With PBEsol, we obtain for PdB2O4 (space group C2/c) (remark: without LO-TO splitting) a maximum zone-center phonon frequency (no LO-TO splitting) of 1112 1/cm. Calculations on tetradymite (Bi2Te2S) (space group R-3m) (-3% [11-20] uniaxial strain, lateral dimensions fixed) with rev-vdW-DF2 yield a computed band-gap energy of 0.33 eV. Experiment gives unstrained Bi2Te2S (R-3m) a band gap of 0.22 eV (polycrystal, from the Seebeck coefficient against temperature). With WC, we obtain for tetragonal silver gallium sulfide an average volume per atom of 21.3 Å³ per atom. Experimentally, AgGaS2 (I-42d) has a volume of 21.15 Å³/atom (diffraction). Calculations on CdI2-type silicon disulfide (+1% [11-20] uniaxial strain, lateral dimensions fixed) with ωB97X yield a computed band-gap energy of 6.80 eV. Calculations on cubic Hf2ZnGa (space group Fm-3m) with r2SCAN+SOC (remark: doubtful: it includes the strain energy of another functional's geometry) yield a formation enthalpy of -0.28 eV/atom. With HSE06, we obtain for cubic Nb3CrC4 (space group Pm-3m) (+2% equibiaxial strain in (001)) a lowest optical-branch frequency at the BZ center (negative for an imaginary mode) of 187.6 1/cm. With HSE06, we obtain for tetragonal HfIr2Zn (space group P4/mmm) a lowest optical-branch frequency at the BZ center (negative for an imaginary mode) of 125.3 1/cm. With MS1, we obtain for rhombohedral CsLi2BiBr6 (space group R-3) (-1% equibiaxial strain in (10-10)) a computed lowest direct band-gap energy E_dir of 3.733 eV.